Calculated properties

When Nb3Sb (Pm-3n) is measured, the volume is 18.19 Å³/atom (diffraction). Calculations on Nb3Sb in Pm-3n with GGA-PBEsol yield a V/N of 18 Å^3/atom.

Experimentally, InNaSe2 (R-3m) at ambient pressure has a volume of 23.79 Å³/atom (diffraction). With GGA-PBEsol, we obtain for InNaSe2 in R-3m, no. 166 (at 2 GPa) a V/N of 23 Å^3/atom.

In the lab, unstrained AlN (P63mc) shows a volume of 10.43 Å³/atom (diffraction). Calculations on wurtzite aluminum nitride (-0.75% uniaxial strain along [11-20]) with MEAM (force field) yield a V/N of 10 Å^3/atom.

In experiments on HgF2 (Fm-3m) at ambient pressure, the volume is 14.17 Å³/atom (diffraction). With r²SCAN, we obtain for HgF2 in Fm-3m (at 3 GPa) a V/N of 14 Å^3/atom.